Task: estimate the SevenNet-0 (machine-learned potential) result for PtNi2Si6 in P-3m1.
Answer: volume 14.2 Å³ per atom

Task: estimate the AM05 result for wurtzite GaN in P63mc (+2% biaxial strain in the (0001) plane).
Answer: volume 11.9 Å³ per atom
In the lab, unstrained GaN (P63mc) shows a volume of 11.52 Å³/atom (diffraction).

Task: estimate the LDA result for Cd3HgTe4 in P-43m (+1% biaxial strain in the (001) plane).
Answer: density 6.506 g/cm³, mean distance to the nearest neighbour 2.789 Å, shortest distance from Te to its first shell of neighbours 2.787 Å, longest distance from Te to its first shell of neighbours 2.801 Å and strain normal to the (001) plane -1.394 %

Q: What does PBEsol give for Ga2NP in R3m, rhombohedral?
A: The calculated band gap is 0.00 eV.

Q: What does MACE-MPA-0 (machine-learned potential) give for CuIn2O4 in Fd-3m, cubic?
A: The lowest optical phonon at the zone centre (negative if imaginary) is 70.57 cm⁻¹.

Task: estimate the LDA result for CuCo2GaO4 in C2/m, monoclinic (+0.8% isotropic strain within the (100) plane).
Answer: longest distance from Co to its first shell of neighbours 1.892 Å and strain normal to the (100) plane -0.529 %

Task: estimate the r2SCAN+D3(BJ)-ATM result for trigonal Te in P3121 (+1.6% biaxial strain in the (0001) plane).
Answer: volume 35.5 Å³ per atom
Experiment gives unstrained Te (P3121) a volume of 34.00 Å³/atom (diffraction).

Q: What does PBE give for ordered Ge0.5Si0.5C in P3m1, trigonal?
A: The volume is 11.3 Å³ per atom.

Q: What does PBEsol give for BaAl2HfO6 in P4/mmm (at 10 GPa) (remark: without LO-TO splitting)?
A: The top optical phonon is 906 cm⁻¹.

Q: What does rVV10 give for WMo3Se4Te4 in Imm2, orthorhombic (+2.25% isotropic strain within the (010) plane)?
A: The volume is 24.8 Å³ per atom.

Task: estimate the PET-MAD-S 1.6 (machine-learned potential) result for LuTaN2F2 in P-4m2, tetragonal.
Answer: energy of formation -2.49 eV per atom

Task: estimate the SevenNet-l3i5 (machine-learned potential) result for CoAl3 in Pm-3m, cubic.
Answer: volume 13.6 Å³ per atom